{"compound": "face-centered cubic Al", "method": "LDA", "density of states within about 0.2 eV of the Fermi energy [states/eV per atom]": 0.387, "mean magnitude of the group velocity on the Fermi surface [10⁵ m/s]": 15.03}
{"compound": "alpha-quartz SiO2", "space_group": "P3121", "method": "PBE+D3(BJ)", "volume [A^3/atom]": 12.1, "experiment": "volume = 12.55 Å³/atom (diffraction)"}
{"compound": "IrCo2NiAl4", "space_group": "P4/mmm", "method": "r2SCAN", "net spin moment [μ_B/atom]": 0.14}
{"compound": "hcp Rh", "space_group": "P63/mmc", "system": "-0.5% uniaxial strain parallel to [0001]", "method": "PBE", "volume [A^3/atom]": 14.1, "experiment": "unstrained Rh (Fm-3m): volume = 13.75 Å³/atom (diffraction)"}
{"compound": "GeSn2N4", "space_group": "P21/m", "system": "[100], [010] shear strain component = +1.8%", "method": "MACE-MPA-0 (machine-learned potential)", "remark": "without LO-TO splitting", "ω_max(Γ) [cm-1]": 747}
{"compound": "TaNbAl6", "space_group": "Cmmm", "system": "-2.25% biaxial strain in the (010) plane, other dimensions held", "method": "PBEsol", "lowest optical phonon frequency at Γ (imaginary shown as negative) [cm-1]": 152.2}
{"compound": "R-phase BiFeO3", "system": "under 4 GPa pressure", "method": "PBEsol+U", "net spin moment [μ_B/atom]": 0.00, "experiment": "BiFeO3 (perovskite): saturation moment per atom = 0.01 μB (in a saturating field, 5 K, weak ferromagnetism of canted antiferromagnet, epitaxial film, SQUID magnetometry)"}
{"compound": "Ti3AlC2", "space_group": "P63/mmc", "system": "biaxially strained by +0.75% in the (0001) plane", "method": "PBEsol", "lattice parameter along the a axis [angstrom]": 3.074, "c lattice constant [angstrom]": 18.44, "ρ [g/cm^3]": 4.282, "mean nearest-neighbour (NN) spacing [angstrom]": 2.223, "minimum first-shell distance around C [angstrom]": 2.067, "distance from carbon to the furthest atom in its first coordination sphere [angstrom]": 2.187, "experiment": "unstrained Ti3AlC2 (312 MAX phase, P63/mmc): a = 3.075, c = 18.578 Å; unstrained Ti3AlC2 (hexagonal, P63/mmc): density = 4.25 g/cm³"}
{"compound": "ScGa3N4", "space_group": "Pm-3m", "system": "+1.5% biaxial strain in the (110) plane", "method": "PBE", "lowest optical phonon frequency at Γ (imaginary shown as negative) [cm-1]": 119.0}
{"compound": "C15 ScAl2", "space_group": "Fd-3m", "method": "PBE", "volume [A^3/atom]": 18.2}
{"compound": "LiTaO3", "space_group": "Cmcm", "system": "-3% biaxial strain in the (100) plane, other dimensions held", "method": "PBEsol", "computed energy gap [eV]": 3.64, "experiment": "unstrained LiTaO3 (R3c): band gap = 4.7 eV"}
{"compound": "Nb2WGe6", "space_group": "C222", "method": "RPBE", "density of states within about 0.2 eV of the Fermi energy [states/eV per atom]": 0.353}